compound & symmetry & system & theory & remark & result & expt. \\
\hline
BeSeO4 & I-4, tetragonal & - & LDA & doubtful & harmonic average of the effective mass of holes over crystal directions 2.490 m_0 & - \\
AlNaCs2F6 & Fm-3m, cubic & - & GGA-PBEsol & - & E_form -3.2 eV atom⁻¹ & - \\
In2ScLaO6 & R-3, rhombohedral & - & optPBE-vdW & without LO-TO splitting & top zone-centre optical mode 569 cm^-1 & - \\
Pb3SnSeTe3 & P4/mmm & +1% biaxial strain in the (001) plane & GGA-PBEsol & - & calculated band-gap energy 0.0 eV & - \\
Hf3C2N & P-3m1, trigonal & - & HSE & doubtful: it includes the strain energy of another functional's geometry & E_form -1.4 eV atom⁻¹ & - \\
AlGaAg2O4 & Pmma, orthorhombic & - & PET-OMAD-S (machine-learned potential) & - & atomic volume 11 Å^3/atom & - \\
CuLa2 & R-3m, rhombohedral & - & GGA-PBEsol & - & E_form 0.1 eV atom⁻¹ & - \\
Bi2SnSr2 & Cmc21, orthorhombic & - & r2SCAN+SOC & - & E_form -0.8 eV atom⁻¹ & - \\
Ir5Ni & P4/mmm & - & r²SCAN & - & length of lattice vector a 2.710 Å; cell parameter along the c axis 11.12 Å; crystal density 20.74 g/cm3; average nearest-neighbor distance 2.641 Å; average distance between Ni and its 12 nearest neighbours 2.624 Å & - \\
PbSi4C & Imm2, orthorhombic & uniaxial [010] strain of -3.6% & LDA & - & atomic volume 18 Å^3/atom & - \\
ordered ScP0.25As0.75 & Cmmm, orthorhombic & uniaxial strain ∥ [010]: +3%, transverse dimensions constant & PET-OMat-S (machine-learned potential) & - & lowest optical-branch frequency at the BZ center (negative for an imaginary mode) 108.8 cm^-1 & - \\
Ga2Li2Se3Te & C2, monoclinic & - & LDA & - & electron effective mass m* 0.22 m_0 & - \\
SnTiO4 & I-4m2, tetragonal & - & GGA-PBEsol & without LO-TO splitting & top zone-centre optical mode 760 cm^-1 & - \\
NiHf2Si2 & Immm, orthorhombic & - & SevenNet-0 (machine-learned potential) & without LO-TO splitting & top zone-centre optical mode 404 cm^-1 & - \\
orthorhombic FeTe2 & - & at 1.5 GPa & GGA-PBEsol & - & calculated band-gap energy 0.0 eV & FeTe2 (marcasite, Pnnm) at ambient pressure: band gap 0.92 eV (polycrystal, thermal gap, from data above 600 K) \\
MgBaSe2 & P4/mmm, tetragonal & - & GLLB-SC & - & calculated band-gap energy 2.1 eV & - \\
ZrGeO4 & I41/amd, tetragonal & - & LDA & - & electron effective mass m* 0.59 m_0 & - \\
thortveitite-type In2Ge2O7 & - & - & BEEF-vdW & - & atomic volume 14 Å^3/atom & volume 12.54 Å³/atom (diffraction) \\
Ga2In2STe3 & P3m1, trigonal & ε_biax = +3% in the (0001) plane, all other strains zero & HISS & - & calculated band-gap energy 0.9 eV & - \\
wurtzite Si0.5Ge0.5 & - & at 2 GPa & r²SCAN & without LO-TO splitting & top zone-centre optical mode 422 cm^-1 & Si0.5Ge0.5 (diamond-type random alloy, Fd-3m): highest zone-centre phonon 490 cm⁻¹ (film, 300 K, Raman scattering) \\
Co2LaB2 & I4/mmm, tetragonal & at 12 GPa & r2SCAN+SOC & - & electronic DOS in a window of about ±0.2 eV centered on the Fermi energy 0.388 states/eV per atom & - \\
Cd2SSe & P-4m2 & - & rSCAN & - & atomic volume 27 Å^3/atom & - \\
Ta2P & P-62m, hexagonal & - & GGA-PBEsol & - & bulk modulus 240 GPa & - \\
TiPtNiZn & I-4m2 & -0.75% uniaxial strain along [100] & LDA & - & atomic volume 13 Å^3/atom & - \\
Sc2CuAsS2 & I-4m2, tetragonal & - & r²SCAN & - & lowest optical-branch frequency at the BZ center (negative for an imaginary mode) 45.43 cm^-1 & - \\
SnIn2AgAu2 & P-4m2, tetragonal & - & r²SCAN & - & length of lattice vector a 4.644 Å; cell parameter along the c axis 6.438 Å; crystal density 10.17 g/cm3; average nearest-neighbor distance 2.824 Å & - \\
Sn5PbSe6 & C2/m, monoclinic & - & SevenNet-l3i5 (machine-learned potential) & - & atomic volume 28 Å^3/atom & - \\
MoNa2Br6 & R-3, rhombohedral & uniaxial [11-20] strain of -4.5% & LDA & - & magnetization M 0.2 μB/atom & - \\
Zr8CN & Fm-3m, cubic & - & HSE & - & lowest optical-branch frequency at the BZ center (negative for an imaginary mode) 84.38 cm^-1 & - \\
CaRbH2F & P4/mmm, tetragonal & uniaxial [100] strain of +1.6% & r²SCAN & - & cell parameter along the c axis 4.455 Å; crystal density 2.669 g/cm3; average nearest-neighbor distance 2.428 Å; d_min(Ca–first shell) 2.227 Å; distance from Ca to its farthest first-shell neighbor 2.282 Å; mean lateral strain ε_lat -0.188 % & - \\
Hf5Ta2 & I4/mmm, tetragonal & - & PET-OMAD-S (machine-learned potential) & - & E_form 0.1 eV atom⁻¹ & - \\
MgAlGaO4 & Cmc21 & - & SOGGA11 & - & highest Gamma-point phonon wavenumber of the calculated cell 740.5 cm^-1 & - \\